Computed values

SnAg₂CdTe₄ (space group I4̄2m, #121)
functional: MACE-MPA-0 (machine-learned potential)
mean atomic volume: 35 Å³/atom

CuInSn (space group R-3m)
functional: r2SCAN+SOC
mean atomic volume: 21 Å³/atom

TaHf₃N (space group Pm3̄m, #221)
functional: SevenNet-0 (machine-learned potential)
mean atomic volume: 18 Å³/atom

In₂Zn₂NiPdTi₂ (space group P4̄m2, #115)
functional: DFT (PBEsol)
mean atomic volume: 15 Å³/atom

GeInSbSe (space group P3m1, #156)
functional: BEEF-vdW
mean atomic volume: 32 Å³/atom

Fe2MnCo5Al4 (space group I4/mmm)
functional: DFT (r2SCAN)
mean atomic volume: 12 Å³/atom

In₂Ag₃Ni (space group P2/m, #10)
functional: DFT (r2SCAN)
mean atomic volume: 18 Å³/atom

ZnCd4S2Se3 (space group R3m)
functional: PET-OMAD-S (machine-learned potential)
mean atomic volume: 26 Å³/atom

AuGeAs₂ (space group C2/m, #12), ε_biax = +2% in the (100) plane
functional: DFT (PBEsol)
mean atomic volume: 20 Å³/atom

GaYGe₂ (space group P4/mmm, #123)
functional: r2SCAN+rVV10
mean atomic volume: 19 Å³/atom

γ-germanium(IV) nitride, P = 10 GPa
functional: MACE-MPA-0 (machine-learned potential)
mean atomic volume: 10 Å³/atom

Sc6Zn2Al3In (space group I4mm)
functional: DFT (r2SCAN)
mean atomic volume: 19 Å³/atom

InSe (space group Pnnm)
functional: DFT (PBEsol)
remark: doubtful: it relaxed to a cell whose proportions differ from the given one's by over 8%
mean atomic volume: 25 Å³/atom

zeta′-SnAu₅, P = 20 GPa
functional: DFT (PBEsol)
mean atomic volume: 16 Å³/atom
measured: SnAu5 (R32) at ambient pressure: volume 17.88 Å³/atom (diffraction)

PtV (space group P4/mmm, #123)
functional: optB86b-vdW
mean atomic volume: 14 Å³/atom
measured: volume 14.08 Å³/atom (diffraction)

Mg2Sc2Ag3Zn (space group P-4m2)
functional: hybrid DFT (HSE06)
mean atomic volume: 19 Å³/atom

scandium orthoaluminate (ScAlO₃) (space group R3c, #161)
functional: r2SCAN+D3(BJ)
mean atomic volume: 10 Å³/atom
measured: ScAlO3 (Pnma): volume 9.30 Å³/atom (diffraction)

Sb2Se3 (space group Fdd2)
functional: hybrid DFT (HSE06)
mean atomic volume: 31 Å³/atom
measured: Sb2Se3 (Pnma): volume 27.09 Å³/atom (diffraction)

BiPt₄Dy₄Sb₃ (space group P4̄3m, #215)
functional: DFT (r2SCAN)
mean atomic volume: 24 Å³/atom

carbon monoxide (CO) (space group Pnma, #62)
functional: SevenNet-l3i5+D3(BJ) (machine-learned potential)
remark: doubtful: it relaxed to a cell whose proportions differ from the given one's by over 8%
mean atomic volume: 22 Å³/atom

Sr5Sb2OTe (space group P4/mmm)
functional: DFT (LDA)
mean atomic volume: 31 Å³/atom

RbNaLiAs (space group R3m)
functional: hybrid DFT (HSE06)
mean atomic volume: 30 Å³/atom

Zn3HgS3Se (space group Amm2)
functional: DFT (PBEsol)
mean atomic volume: 21 Å³/atom

AgCdCl₃ (space group P3̄1m, #162)
functional: r2SCAN-L
mean atomic volume: 25 Å³/atom

Ge₂C (space group I4̄m2, #119)
functional: DFT (r2SCAN)
mean atomic volume: 15 Å³/atom

ZrHf₂Se₄Te₂ (space group P3m1, #156), P = 3 GPa
functional: rVV10
mean atomic volume: 26 Å³/atom

4H-zinc(II) sulfide, P = 5 GPa
functional: DFT (PBEsol)
mean atomic volume: 18 Å³/atom
measured: ZnS (4-layer polytype, P63mc) at ambient pressure: volume 19.81 Å³/atom (diffraction)

Y₂GaInN₄ (space group R3m, #160)
functional: r2SCAN+rVV10+SOC
mean atomic volume: 16 Å³/atom

Ti2CrMo3 (space group R-3m)
functional: DFT (LDA)
mean atomic volume: 15 Å³/atom

CuGeSb (space group P2₁3, #198)
functional: DFT (PBEsol)
mean atomic volume: 19 Å³/atom

SnSrRb₂Te₄ (space group I4̄2m, #121)
functional: rev-vdW-DF2
mean atomic volume: 39 Å³/atom

Ta2O5 (space group Pmmn), -0.8% biaxial strain in the (100) plane
functional: r2SCAN+rVV10
mean atomic volume: 14 Å³/atom
measured: unstrained Ta2O5 (Pmmm): volume 12.73 Å³/atom (diffraction)